Simulation summary

At the DFT (PBEsol) level, the (100) surface plane of Mn₂Sb (P4/nmm) (7.7 Å thick layer) (remark: not the ground state) shows an average nearest-neighbor distance ⟨dNN⟩ of 2.585 Å, a slab thickness d between the centres of the outermost atoms of 6.481 Å and a minimum nearest-neighbour distance of 2.558 Å.
At the DFT (r2SCAN) level, Al₂O₃ (R3m) shows an atomic volume of 9.0 A^3/atom. In experiments on Al2O3 (R-3c), the volume is 8.47 Å³/atom (diffraction).